First-principles data

MACE-MPA-0 (machine-learned potential) run on ReMoO6 (P4/nmm), -3% biaxial strain in the (001) plane finished: volume per atom = 14.1 Å^3/atom
GGA-PBE run on K₂SiF₆ (Fm3̄m), +1% biaxial strain in the (111) plane, other dimensions held finished: calculated bandgap = 8.05 eV [experiment: unstrained K2SiF6 (Fm-3m): optical gap = 9.6 eV (powder, 7.3 K, exciton peak in synchrotron VUV luminescence excitation spectrum)]
non-SCC DFTB (tight binding) run on orthorhombic tridymite (SiO₂) (C222₁) finished: compression modulus = 19 GPa [experiment: SiO2 (amorphous): bulk modulus = 36 GPa (adiabatic)]
Tersoff (force field) run on SC16 GaAs, at 1 GPa (remark: without LO-TO splitting) finished: highest phonon wavenumber at q = 0 (without LO–TO splitting) = 322 cm^-1 [experiment: GaAs (F-43m) at ambient pressure: highest zone-centre phonon = 269.1 cm⁻¹ (polycrystal, 295 K, micro-Raman)]
revTPSS run on Hf₃NbO₈ (Amm2) (remark: doubtful) finished: electronic density of states near the Fermi level (within about 0.4 eV) = 0.303 states/eV per atom
PET-OMAD-S (machine-learned potential) run on ordered InTe₀.₅S₀.₅ (R3̄m) finished: lowest zone-center optical phonon frequency (negative if imaginary) = 77.03 cm^-1
PET-OMat-S+D3(BJ) (machine-learned potential) run on InNbO₄ (P2/c), +3.6% shear strain between [001] and [010] finished: strain energy E_s = 3.192 meV/atom, τ = 2.270 GPa
r²SCAN run on Ta (Im3̄m) finished: electronic density of states near the Fermi level (within about 0.2 eV) = 1.267 states/eV per atom, average Fermi velocity = 6.118 10⁵ m/s
GFN1-xTB (tight binding) run on ordered Si₀.₅Ge₀.₂₅Sn₀.₂₅ (Pmm2), +1.5% shear strain between [100] and [001] finished: strain energy E_s = 0.549 meV/atom, τ = 0.476 GPa
vdW-DF-cx run on Fe2Co6NiSi3 (I4/mmm), -1% uniaxial strain along [100] finished: electronic density of states near the Fermi level (within about 0.4 eV) = 0.926 states/eV per atom, spin polarisation in the vicinity of the Fermi level = -46.24 %, largest local magnetic moment (spin contribution) = 2.750 μ_B
rigid-ion Morse (force field) run on GeSi2O6 (C2), +2.4% biaxial strain in the (001) plane finished: strain energy E_s = 3.521 meV/atom, average in-plane stress (tensile positive) = 1.648 GPa
GGA-PBEsol run on NiCuAl (F4̄3m) finished: volume per atom = 13.8 Å^3/atom
PET-OMat-S (machine-learned potential) run on ordered W₀.₅Mo₁.₅N (Imm2), +0.8% biaxial strain in the (100) plane finished: volume per atom = 12.4 Å^3/atom
GGA-PBE run on Al₂B₃N₄P (Imm2), +1.12% shear strain between [001] and [100] finished: calculated E_g^dir = 1.053 eV
GGA-PBEsol run on Tl₂SrPbI₆ (C2/m), -1.5% biaxial strain in the (001) plane finished: CBM effective mass = 0.31 m_e
RPBE run on KCuO (I4/mmm), on the lattice of RbCuO finished: calculated E_g^dir = 1.247 eV
GGA-PBEsol run on ordered KTa₀.₅Nb₀.₅S₃ (R3m), at 4 GPa finished: volume per atom = 21.6 Å^3/atom
GGA-PBE run on HfSiO4 (C2) finished: formation energy = -2.96 eV per atom [experiment: HfSiO4 (I41/amd): formation enthalpy = -2050 kJ/mol (powder, 298 K, drop solution calorimetry)]
r²SCAN+D3(BJ) run on Bi2Te3-type In₂Te₃ (R3̄m) finished: crystallographic density D_x = 6.593 g/cm3, average nearest-neighbor distance ⟨d_NN⟩ = 2.933 Å, a-axis length = 4.270 Å, c lattice constant = 29.30 Å, avg. NN distance at the In site (6 neighbors) = 3.012 Å [experiment: a = 4.27, c = 29.65 Å (tetradymite type, high-pressure phase); In2Te3 (sphalerite, F-43m): density = 5.8 g/cm³ (high-temperature form)]
r²SCAN run on HfVS4 (P-3m1) (remark: doubtful: it includes the strain energy of another functional's geometry) finished: formation energy = -1.36 eV per atom
optB86b-vdW run on FeCoNi₂ (Pmm2), -1% uniaxial strain along [001] finished: net magnetization = 1.34 μ_B/atom
HSE06@PBE run on SnSi4C5 (P3m1), +4.5% uniaxial strain along [11-20], other dimensions held finished: calculated E_g^dir = 3.440 eV
GGA-PBEsol run on ferroelectric CsH₂PO₄, -1.6% biaxial strain in the (001) plane finished: lowest zone-center optical phonon frequency (negative if imaginary) = 33.05 cm^-1, average ε_∞ = 2.472, directionally averaged long-wavelength refractive index = 1.572 [experiment: unstrained CsH2PO4 (P21/m): refractive index = 1.508 (at 589 nm, least principal value, optical microscopy)]
PBE+D3(BJ) run on Bi₂O₂Se (I4/mmm), -1.6% uniaxial strain along [001] finished: volume per atom = 18.2 Å^3/atom [experiment: unstrained Bi2O2Se (I4/mmm): volume = 18.49 Å³/atom (diffraction)]
PET-OMat-S (machine-learned potential) run on Fe₂Co₃Ga (P4/mmm), +1.5% biaxial strain in the (100) plane finished: strain energy E_s = 3.333 meV/atom, average in-plane stress (tensile positive) = 3.038 GPa
LDA run on c-HfO₂ finished: CBM effective mass = 0.79 m_e
GFN1-xTB (tight binding) run on ZrPtS₂Se₂, isolated sheet, +1.6% biaxial strain in its plane (remark: doubtful) finished: CBM effective mass = 0.65 m_e
GGA-PBEsol run on beta-CuGaO₂, -1% biaxial strain in the (100) plane finished: volume per atom = 11.6 Å^3/atom [experiment: unstrained CuGaO2 (Pna21): volume = 11.90 Å³/atom (293 K, diffraction)]
LDA run on ordered ScGa₀.₅Al₀.₅O₃ (Cm) finished: formation energy = -3.24 eV per atom
r²SCAN run on Si₅Ge₇ (Cm) (remark: doubtful: it includes the strain energy of another functional's geometry) finished: formation energy = 0.03 eV per atom
LDA run on MnSi (P63/mmc), started as NiAs type finished: calculated bandgap = 0.00 eV [experiment: MnSi (P213): band gap = 0 eV (a metal, no gap)]
r²SCAN run on Co₆HfZr₂Si₆ (C2/m), +3% biaxial strain in the (100) plane finished: electronic density of states near the Fermi level (within about 0.4 eV) = 0.608 states/eV per atom, strain energy E_s = 25.91 meV/atom, average in-plane stress (tensile positive) = 9.468 GPa